DFT results

In the lab, Mg (P63/mmc) shows a volume of 23.24 Å³/atom (diffraction). With r2SCAN meta-GGA, we obtain for hcp Mg a volume per atom of 22 Å³ per atom. With LDA+U, we obtain for cubic La3Tl intermetallic (Pm-3m) a DOS near E_F (about ±0.2 eV) of 1.341 states/eV per atom and an avg. Fermi velocity v_F of 3.097 10⁵ m/s. Calculations on tetragonal tantalum chromium nitride TaCrN2 (P4/mmm) with HSE06 hybrid DFT yield a total magnetic moment per atom of 0.6 μ_B/atom. Calculations on trigonal Al3PAs2 (P3m1) with GGA-PBEsol yield a v_t (polycrystal) of 3.553 km s⁻¹ and an elastic Debye temperature θ_D of 420.1 K. Calculations on tetragonal lanthanum yttrium aluminum oxide LaYAl2O6 (P4/mmm) (ε_biax = +3% in the (001) plane) with GGA-PBE yield a calculated smallest valence-to-conduction band gap at the same k-point of 3.084 eV. With PET-MAD-S 1.6 (machine-learned potential), we obtain for InGa3Al2Sb6 (Cm) a formation energy per atom of -0.2 eV/atom. With r2SCAN meta-GGA, we obtain for tetragonal lead hafnium titanium oxide Pb3HfTiO7 (I4mm) a formation energy per atom of -2.4 eV/atom. With PBE+D3(BJ), we obtain for hexagonal niobium molybdenum rhenium sulfide NbMo2ReS8 (P-6m2) (ε_biax = -1% in the (0001) plane) a DOS near E_F (about ±0.4 eV) of 0.400 states/eV per atom, a spin polarization near the Fermi level of 9.30 %, a maximum site-projected spin moment of 0.350 Bohr magnetons, a ΔE vs. the undeformed cell of 2.831 meV per atom and an average in-plane stress (tensile positive) of -2.223 GPa. Calculations on CuFeSe2 (R-3m) (started as R-3m) with DFT-LDA yield a total magnetic moment per atom of 0.7 μ_B/atom. Calculations on tetragonal WTeO6 (P4mm) with GGA-PBE (remark: doubtful) yield a m_h* (harmonic average over directions) of 1.499 m_e. Calculations on KYCr2O6 (P-6m2) with GGA-PBE yield a calculated band gap of 0.0 eV. Calculations on trigonal copper scandium gallium oxide Cu2ScGaO4 (P-3m1) with RPBE (remark: doubtful) yield a m_h* (harmonic average over directions) of 1.247 m_e. Calculations on NbSF2 (P4/mmm) (-4.5% biaxial strain in the (001) plane, other dimensions held) with GGA-PBE yield a DOS near E_F (about ±0.2 eV) of 0.380 states/eV per atom and an avg. Fermi velocity v_F of 5.804 10⁵ m/s. With GGA-PBEsol, we obtain for a two-dimensional structure of bismuth telluride Bi2Te3 (biaxially strained in plane by +0.5%) a CBM depth below vacuum of 4.5 eV. Calculations on rhombohedral Al2PSb (R-3m) with GGA-PBEsol (remark: without LO-TO splitting) yield a highest Γ-point phonon frequency of 311 cm^-1. When MgO (Fm-3m) is measured, the volume is 9.35 Å³/atom (300 K, diffraction). Calculations on wurtzite MgO with GGA-PBEsol yield a volume per atom of 12 Å³ per atom.